Simulation summary

Cr4C5 (space group I4/m) by DFT (LDA) => calculated band gap 0.00 eV
cubic zinc telluride, +2.4% uniaxial deformation along [001] by DFT (r2SCAN) => density 5.573 g/cm³, mean distance to the nearest neighbour 2.654 Å, shortest distance from Te to its first shell of neighbours 2.654 Å, longest distance from Te to its first shell of neighbours 2.654 Å, mean transverse strain -0.824 % [experimental value: unstrained ZnTe (F-43m): density = 5.65 g/cm³]
Zr2Ta2CN (space group P2/m) by SevenNet-0 (machine-learned potential) => bulk modulus 183 GPa
In2Ga2AlP5 (space group I-4m2) by GFN1-xTB (tight binding) => bulk modulus 72 GPa
ZnInAlSe3S (space group P1) by DFT (r2SCAN) => highest zone-centre vibration of the computed cell 418.4 cm⁻¹, energy of mixing from ZnInAlS4 and ZnInAlSe4 in the I-4 structure 3.170 meV/atom
CsRb2Ir3Se6 (space group Cm), at the lattice parameters of CsRb2Ir3S6 by hybrid DFT (HSE06) (remark: without LO-TO splitting) => highest zone-center phonon frequency 266 cm⁻¹
Mn2CoSn (space group F-43m), -1.2% uniaxial strain along [111] by DFT (r2SCAN) => net magnetic moment 2.25 μB per atom [experimental value: unstrained Mn2CoSn (F-43m): saturation moment per atom = 0.745 μB (polycrystal, 5 K, SQUID)]
Cs6OPo2 (space group P-3m1) by AM05 => mean electronic relative permittivity 4.812, long-wavelength refractive index (mean over directions) 2.194
LuInV2O8 (space group I-4) by r2SCAN-L => calculated smallest direct gap 2.108 eV
Ag2Cu4AsPS8 (space group Pm) by DFT (LDA) => volume 18.2 Å³ per atom
BaAl2Te4 (space group Cccm) by PET-MAD-S 1.6+D3(BJ) (machine-learned potential) => bulk modulus 25 GPa
HfTiCN (space group P2/m) by HISS => calculated band gap 0.00 eV
Al2PSb (space group Pmc2_1), ε_biax = +0.5% in the (001) plane by hybrid DFT (HSE06) => calculated band gap 1.45 eV
VPt (space group P4/mmm), -2% uniaxial strain along [001] by DFT (r2SCAN) => mean transverse strain 0.499 %
Ti2CO (space group P-3m1) by SCAN => density of states within about 0.4 eV of the Fermi level 0.484 states/eV per atom
tetragonal lanthanum vanadate (space group I4_1/amd), under 3 GPa by DD-r2SCANH+SOC => calculated smallest direct gap 5.707 eV
CdZnSSe (space group R3m) by DFT (PBEsol) => formation energy -0.65 eV per atom
LaTiN2 (space group P4/mmm), at the lattice parameters of LaMoN2 by DFT (PBEsol) => resistivity times mean free path, ρλ (in the basal plane) 25.49 10⁻¹⁶ Ω m², resistivity times mean free path, ρλ (along c) 12.34 10⁻¹⁶ Ω m²
CoIr3 (space group P4/mmm) by PBEsol+SOC => density of states within about 0.4 eV of the Fermi level 1.286 states/eV per atom, largest spin moment on one atom 0.856 μB, largest orbital moment on one atom, in size 0.010 μB
Nb5Mo3C4 (space group Cm) by HSE03 => volume 13.3 Å³ per atom
Al3As2Sb (space group P3m1) by DFT (r2SCAN) => mean electron effective mass 0.33 electron masses
NaLi3Cl2I2 (space group C2) by DFT (r2SCAN) => mean electron effective mass 0.41 electron masses
SrZrSi2O7 (space group C2), on the lattice of SrZrGe2O7 by hybrid DFT (HSE06) => calculated band gap 6.01 eV
Sn3Ge3S3TeSe2 (space group Cm) by DFT (r2SCAN) => density 5.149 g/cm³, mean distance to the nearest neighbour 2.661 Å, lattice constant a 6.965 Å, lattice constant b 12.09 Å, lattice constant c 7.686 Å, β of the conventional cell 107.8 °
RbCdAsF6 (space group P312) by DFT (PBEsol) => calculated band gap 4.14 eV
Ga2SeTe2 (space group Cc), -1.5% equibiaxial strain in (010), other strain components zero by DFT (r2SCAN) => mean distance to the nearest neighbour 2.466 Å, shortest distance from Ga to its first shell of neighbours 2.350 Å, longest distance from Ga to its first shell of neighbours 2.679 Å
GaAl3N4 (space group Cm), -1.5% equibiaxial strain in (001), other strain components zero by DFT (r2SCAN) => mean distance to the nearest neighbour 1.874 Å, shortest distance from Ga to its first shell of neighbours 1.916 Å, longest distance from Ga to its first shell of neighbours 1.936 Å
Rb2Cd2OSe2 (space group C2/m) by mBEEF => calculated band gap 1.99 eV
Ta4Nb3 (space group R-3m) by DFT (r2SCAN) => volume 18.0 Å³ per atom
In2Al3N5 (space group R3m), under 5 GPa by DFT (PBEsol) => lowest optical phonon at the zone centre (negative if imaginary) 58.85 cm⁻¹
Gd2MnFe2 (space group Immm), under 7.5 GPa by PBEsol+DMFT => largest lasting moment of a d shell in the paramagnet 0.554 μB, largest instantaneous moment of a d shell 2.119 μB, mass enhancement of the quasiparticles 1.632
LuScIn4S8 (space group C2/m), -3% equibiaxial strain in (010), other strain components zero by DFT (PBEsol) => lowest optical phonon at the zone centre (negative if imaginary) 41.82 cm⁻¹